Simulation summary

[DFT-HSE06] hexagonal ordered Ba₀.₅Ca₀.₅As (P6̄m2, no. 187): calculated band gap = 0.53 eV
[MS1] rhombohedral YBiO₃(0001) slab (R3̄, no. 148), 4.9-Å-thick slab: calculated band gap = 2.06 eV [experimental value: YBiO3 (defective fluorite-type cubic, Fm-3m): smallest direct gap = 3.6 eV (film, spectroscopic ellipsometry and optical transmission)]
[DFT-r2SCAN] orthorhombic InScO₂ (Ima2, no. 46): calculated band gap = 1.40 eV
[HSE12s] tetragonal Ti₂Si(100) slab (I4/mcm, no. 140), 9.1-Å-thick slab: calculated band gap = 0.00 eV
[DFT-HSE06] hexagonal Hf₂V₃Fe (P6₃/mmc, no. 194): calculated band gap = 0.00 eV
[DFT (LDA)] CrRh2Te4 (C2/m), (001) surface, 5.9 Å film: calculated band gap = 0.00 eV
[DFT-HSE06] tetragonal HfTaSi(100) slab (P4/nmm, no. 129), 7.6-Å-thick slab: calculated band gap = 0.00 eV
[DD-RSH-CAM] monoclinic ordered Rb₂Se₀.₂₅S₀.₂₅Te₀.₅ (P2/m, no. 10): calculated band gap = 3.57 eV
[DD-RSH-CAM] rhombohedral Cs₃K₃Te₂SSe₃ (R3, no. 146): calculated band gap = 2.68 eV
[DFT-HSE06] tetragonal EuC₂ (I4/mmm, no. 139): calculated band gap = 0.00 eV
[DFT-PBEsol] Nb5Ni (Cmmm), (100) surface, 9.1 Å film: calculated band gap = 0.00 eV
[DFT-HSE06] orthorhombic Mo₂C (Pbcn, no. 60): calculated band gap = 0.00 eV [experimental value: band gap = 0 eV (a metal, no gap)]